Computed values

| crystal | space group | system | method | remark | result | expt. |
|---|---|---|---|---|---|---|
| B5O3N3 | Pmmn | - | HSE06 hybrid DFT | - | calculated direct band gap 6.25 eV | - |
| LaYIrO5 | C2/m | - | HSE06 hybrid DFT | - | formation energy from the elements -2.57 eV per atom | - |
| ThCr2Si2-type LaNi2As2 (102) surface | - | no spin | r2SCAN meta-GGA | - | vacuum work function 4.07 eV | - |
| YFeSc2O6 | Ibca | - | r2SCAN+U | - | V/N 12.3 A^3/atom | - |
| Bi2Mn2O3Se2 | I4/mmm | - | r2SCAN meta-GGA | - | magnetization M 0.00 μB/atom | - |
| Sc2Nb3Mn9Al (051) surface | Imma | - | DFT (PBEsol) | - | surface energy per unit area 2.89 J/m² | - |
| Sc2InO2 | I4/mmm | - | r2SCAN meta-GGA | - | calculated bandgap 0.00 eV | - |
| InGaS3 | Cmc21 | - | G0W0 with the Wannier-Mott model (from r2SCAN) | estimated for the indirect exciton, with the direct one at 3.09 eV, and with the binding by the Wannier-Mott model | calculated optical gap E_opt from G_0W_0 plus the Bethe-Salpeter equation 2.94 eV | InGaS3 (P61): band gap 2.73 eV (imaging spectroscopic ellipsometry) |
| MgZrFe4 | F-43m | - | r2SCAN meta-GGA | - | ρ 6.52 g/cc; crystal binding energy relative to isolated atoms 4.38 eV per atom; DOS at the Fermi level 1.089 per eV per atom | - |
| LaTiAs2 | P-3m1 | - | r2SCAN+rVV10 | - | maximum local moment m_max 0.45 Bohr magnetons; magnetisation μ_0M 0.00 T; abs(P(E_F)) 0.00 %; energy gain of the FM state over the most stable alternative spin configuration -9 meV per magnetic atom | - |
| Mn4GaGe (201) surface | P4/nmm | - | r2SCAN meta-GGA | - | vacuum work function 4.03 eV | - |
| Ta4B3 | Pmmm | - | r2SCAN meta-GGA | - | magnetization M 0.00 μB/atom | - |